We ran DFT (LDA) on ScAlO3 (Pm-3m) and found that its hole mass (harmonic mean over directions) is 0.623 m_e.

We ran r²SCAN+D3(BJ) on TaPt2Te6 (C2/m) (at 3 GPa) and found that its volume is 25 Å³/atom.

When tetragonal RbZrFeAs₂ (I-4m2) (antiferromagnetic order between adjacent (101) planes) is calculated with DFT-PBE, the magnetic moment is 0.0 μB/atom.

When Co (Fm-3m) is calculated with DFT-PBEsol, the density of states within about 0.2 eV of the Fermi level is 1.139 states/eV per atom, the mean Fermi velocity is 3.766 10⁵ m/s, the spin polarisation near the Fermi level is -74.10 %, the shear modulus (Hill average) is 114.5 GPa, the Young's modulus (Hill average) is 296.5 GPa and the elastic constant C11 is 331.0 GPa. In experiments on it, the Young's modulus is 199.7 GPa (β (fcc), 298 K) and the C11 is 225 GPa (298 K). In experiments on Co (P63/mmc), the shear modulus is 76.532 GPa.

When trigonal MgCdZnO₃ (P3m1) (uniaxially strained by +0.75% along [1-100]) is calculated with GLLB-SC (remark: doubtful), the hole mass (harmonic mean over directions) is 1.300 m_e.

We ran TPSS on SnSi5C4Ge2 (P3m1) and found that its calculated band gap is 0.0 eV.

When tetragonal PbBiScTe₄ (I-4m2) is calculated with DFT-r2SCAN, the volume is 35 Å³/atom.

We ran DFT-PBE on hexagonal Sc₃RhCo₂Sn₃ (P-62m) and found that its formation energy is -0.6 eV/atom.

We ran DFT-r2SCAN on trigonal Mg₆Se₅Te (P3m1) and found that its lowest optical phonon at the zone centre (negative if imaginary) is 29.09 cm⁻¹, its mean electronic relative permittivity is 4.393 and its long-wavelength refractive index (mean over directions) is 2.096.

When tetragonal MgZn₃P₂S (P4/mmm) is calculated with DFT-PBE, the density of states within about 0.2 eV of the Fermi level is 0.363 states/eV per atom.

We ran GFN1-xTB (tight binding) on ZrMoS4 (P2/m) (at 8 GPa) (remark: doubtful: it relaxed to a cell whose proportions differ from the given one's by over 8%) and found that its density of states within about 0.2 eV of the Fermi level is 0.910 states/eV per atom.

When orthorhombic Fe₂NiB₃ (Cmcm) (biaxially strained by -4.5% in the (001) plane) is calculated with DFT-PBE, the density of states within about 0.4 eV of the Fermi level is 0.490 states/eV per atom, the spin polarisation near the Fermi level is -4.24 %, the largest spin moment on one atom is 0.343 μB, the energy relative to the unstrained cell is 43.10 meV/atom and the mean in-plane stress, positive in tension is -20.71 GPa.